Simulation summary

Li2CuPb (F-43m), on the lattice of Li2CuSn
functional: DFT (LDA)
density of states within about 0.2 eV of the Fermi energy: 0.233 states/eV per atom
mean Fermi velocity ⟨vF⟩: 10.87 10⁵ m/s
Hill shear modulus: 37.63 GPa
Young's modulus E in the Hill approximation: 97.86 GPa
elastic tensor component C11: 105.0 GPa
elastic tensor component C12: 70.04 GPa

W3Re (P42/mmc)
functional: RPBE
density of states within about 0.2 eV of the Fermi energy: 0.737 states/eV per atom

Sb2GaP2As (I-4m2)
functional: DFT-PBEsol
density of states within about 0.2 eV of the Fermi energy: 0.241 states/eV per atom

LaCuSi (P63/mmc)
functional: DFT (LDA)
remark: doubtful
density of states within about 0.2 eV of the Fermi energy: 0.468 states/eV per atom

delta-tungsten mononitride (P-6m2)
functional: DFT-r2SCAN
density of states within about 0.2 eV of the Fermi energy: 0.489 states/eV per atom
mean Fermi velocity ⟨vF⟩: 7.398 10⁵ m/s
directionally averaged bare plasma frequency: 8.523 eV
basal-plane Drude plasma energy ħω_p: 8.380 eV
c-axis Drude plasma frequency: 8.802 eV
⟨ρλ⟩ (orientational average): 5.228 10⁻¹⁶ Ω m²

Ta3TiC4 (P4/mmm)
functional: DFT-PBEsol
density of states within about 0.2 eV of the Fermi energy: 0.325 states/eV per atom
Hill shear modulus: 224.9 GPa
Young's modulus E in the Hill approximation: 548.5 GPa
elastic tensor component C11: 613.8 GPa
elastic tensor component C12: 233.9 GPa
elastic tensor component C13: 134.3 GPa

hcp elemental cadmium
functional: DFT-PBE
density of states within about 0.2 eV of the Fermi energy: 0.268 states/eV per atom
mean Fermi velocity ⟨vF⟩: 12.62 10⁵ m/s
directionally averaged bare plasma frequency: 7.842 eV
basal-plane Drude plasma energy ħω_p: 7.545 eV
c-axis Drude plasma frequency: 8.403 eV
⟨ρλ⟩ (orientational average): 12.06 10⁻¹⁶ Ω m²

Ni3Ti2S2 (R-3m)
functional: DFT-r2SCAN
density of states within about 0.2 eV of the Fermi energy: 0.805 states/eV per atom
Hill shear modulus: 58.43 GPa
Young's modulus E in the Hill approximation: 153.4 GPa
elastic tensor component C11: 191.9 GPa
elastic tensor component C12: 89.86 GPa
elastic tensor component C13: 103.4 GPa

Cr3Si-type V3Pt
functional: DFT-PBEsol
density of states within about 0.2 eV of the Fermi energy: 1.427 states/eV per atom
Hill shear modulus: 106.2 GPa
Young's modulus E in the Hill approximation: 277.7 GPa
elastic tensor component C11: 433.3 GPa
elastic tensor component C12: 145.2 GPa
elastic tensor component C44: 86.37 GPa

VMoCSi (P3m1)
functional: DFT-PBEsol
density of states within about 0.2 eV of the Fermi energy: 0.735 states/eV per atom
mean Fermi velocity ⟨vF⟩: 2.519 10⁵ m/s
Hill shear modulus: 114.2 GPa
Young's modulus E in the Hill approximation: 296.3 GPa
elastic tensor component C11: 335.1 GPa
elastic tensor component C12: 197.7 GPa

Mo2RuCu (P4mm), in the Ti2RuCu lattice
functional: r2SCAN+D3(BJ)
density of states within about 0.2 eV of the Fermi energy: 0.961 states/eV per atom
mean Fermi velocity ⟨vF⟩: 2.660 10⁵ m/s

B3AlP4 (P3m1)
functional: DFT (LDA)
density of states within about 0.2 eV of the Fermi energy: 0.134 states/eV per atom

1T-palladium ditelluride, biaxial ε∥ = -1.2%, (0001) plane
functional: RPBE
density of states within about 0.2 eV of the Fermi energy: 0.498 states/eV per atom
mean Fermi velocity ⟨vF⟩: 6.184 10⁵ m/s
strain energy: 2.676 meV/atom
mean in-plane stress (negative in compression): -1.287 GPa

LaAuGe (P63mc), +1.6% uniaxial strain along [0001], other dimensions held
functional: revPBE
remark: doubtful
density of states within about 0.2 eV of the Fermi energy: 0.300 states/eV per atom

TaB2 (tantalum diboride) (P6/mmm), in the HfB2 lattice
functional: DFT-PBE
density of states within about 0.2 eV of the Fermi energy: 0.398 states/eV per atom
mean Fermi velocity ⟨vF⟩: 7.607 10⁵ m/s

TiCuIrAl (F-43m)
functional: DFT-PBEsol
density of states within about 0.2 eV of the Fermi energy: 0.836 states/eV per atom
mean Fermi velocity ⟨vF⟩: 2.727 10⁵ m/s
Hill shear modulus: 58.62 GPa
Young's modulus E in the Hill approximation: 159.9 GPa
elastic tensor component C11: 225.2 GPa
elastic tensor component C12: 180.2 GPa

B2 ZrRu (Pm-3m), at 4 GPa
functional: DFT-PBE
density of states within about 0.2 eV of the Fermi energy: 0.310 states/eV per atom
mean Fermi velocity ⟨vF⟩: 6.812 10⁵ m/s
directionally averaged bare plasma frequency: 4.851 eV
⟨ρλ⟩ (orientational average): 16.22 10⁻¹⁶ Ω m²

hcp titanium
functional: DFT-PBEsol
density of states within about 0.2 eV of the Fermi energy: 1.056 states/eV per atom
mean Fermi velocity ⟨vF⟩: 2.618 10⁵ m/s
Hill shear modulus: 45.18 GPa
Young's modulus E in the Hill approximation: 120.4 GPa
elastic tensor component C11: 179.4 GPa
elastic tensor component C12: 92.91 GPa
experimental value: shear modulus = 44.8 GPa (polycrystal, 298 K), Young's modulus = 103 GPa (298 K, wire), C11 = 162 GPa (hcp, single crystal), C12 = 92 GPa (hcp alpha, single crystal, ultrasonic)

rock-salt TiN (Fm-3m), at 7.5 GPa
functional: DFT-PBE
density of states within about 0.2 eV of the Fermi energy: 0.413 states/eV per atom
mean Fermi velocity ⟨vF⟩: 7.165 10⁵ m/s

ZrS (zirconium monosulfide) (P4/nmm)
functional: DFT (LDA)
density of states within about 0.2 eV of the Fermi energy: 0.667 states/eV per atom

WMoN (R3m), in the TaMoN lattice
functional: PW91
density of states within about 0.2 eV of the Fermi energy: 0.585 states/eV per atom
mean Fermi velocity ⟨vF⟩: 3.876 10⁵ m/s

WSiAs (P4/nmm)
functional: WC
density of states within about 0.2 eV of the Fermi energy: 0.513 states/eV per atom

Ir (iridium), biaxial ε∥ = +1.5%, (001) plane
functional: DFT-PBEsol
density of states within about 0.2 eV of the Fermi energy: 0.922 states/eV per atom
mean Fermi velocity ⟨vF⟩: 7.846 10⁵ m/s
directionally averaged bare plasma frequency: 10.55 eV
basal-plane Drude plasma energy ħω_p: 10.61 eV
c-axis Drude plasma frequency: 10.45 eV
⟨ρλ⟩ (orientational average): 3.711 10⁻¹⁶ Ω m²
experimental value: Ir (Fm-3m): product of resistivity and mean free path = 3.8 10⁻¹⁶ Ω m² (film, 295 K, by Fuchs' model, Fuchs-Sondheimer fit of resistivity against thickness)

TaWN (P3m1)
functional: DFT-PBEsol
density of states within about 0.2 eV of the Fermi energy: 0.578 states/eV per atom
mean Fermi velocity ⟨vF⟩: 6.257 10⁵ m/s
Hill shear modulus: 105.4 GPa
Young's modulus E in the Hill approximation: 284.7 GPa
elastic tensor component C11: 446.9 GPa
elastic tensor component C12: 192.5 GPa

B1 yttrium monosulphide, at 1 GPa
functional: DFT-PBEsol
density of states within about 0.2 eV of the Fermi energy: 0.432 states/eV per atom
mean Fermi velocity ⟨vF⟩: 9.112 10⁵ m/s
Hill shear modulus: 50.97 GPa
Young's modulus E in the Hill approximation: 132.2 GPa
elastic tensor component C11: 274.7 GPa
elastic tensor component C12: 25.36 GPa
experimental value: YS (Fm-3m): shear modulus = 48.9 GPa (from the elastic constants, on a single crystal); YS (Fm-3m) at ambient pressure: Young's modulus = 125.5 GPa (single crystal, isotropic average of ultrasonic single-crystal elastic constants), C11 = 250 GPa, C12 = 20 GPa

Ta2VCN2 (P3m1)
functional: DFT (LDA)
density of states within about 0.2 eV of the Fermi energy: 0.483 states/eV per atom

B2AlNP2 (Imm2)
functional: revPBE+D3(BJ)
density of states within about 0.2 eV of the Fermi energy: 0.120 states/eV per atom

Ti2NbRu3 (P4/mmm)
functional: vdW-DF-cx
density of states within about 0.2 eV of the Fermi energy: 0.550 states/eV per atom

β-brass (CuZn), at 12 GPa
functional: PBE+D3
remark: doubtful
density of states within about 0.2 eV of the Fermi energy: 0.232 states/eV per atom

Pt2Al3 (P-3m1), +3% biaxial strain in the (0001) plane, other dimensions held
functional: DFT-PBEsol
density of states within about 0.2 eV of the Fermi energy: 0.187 states/eV per atom
directionally averaged bare plasma frequency: 5.378 eV
basal-plane Drude plasma energy ħω_p: 5.842 eV
⟨ρλ⟩ (orientational average): 16.95 10⁻¹⁶ Ω m²
resistivity–mean free path product in the basal plane: 14.36 10⁻¹⁶ Ω m²
(ρλ)_c: 26.48 10⁻¹⁶ Ω m²

TiIrAl2 (I-4m2), in the TiAgAl2 lattice
functional: DFT (LDA)
density of states within about 0.2 eV of the Fermi energy: 0.601 states/eV per atom
mean Fermi velocity ⟨vF⟩: 3.615 10⁵ m/s

TaRuCN (P3m1)
functional: WC
density of states within about 0.2 eV of the Fermi energy: 0.354 states/eV per atom
mean Fermi velocity ⟨vF⟩: 5.795 10⁵ m/s